First-principles data

chalcopyrite ZnGeP2 / r2SCANh / V/N: 20 Å³ per atom [expt.: volume = 20.05 Å³/atom (diffraction)]
Ca2LaRh [Pnma] / r²SCAN / V/N: 31 Å³ per atom
InTeS [P21] / r2SCAN+rVV10 / V/N: 31 Å³ per atom
Na2FeF5 [C2/c] / r2SCAN+U / V/N: 13 Å³ per atom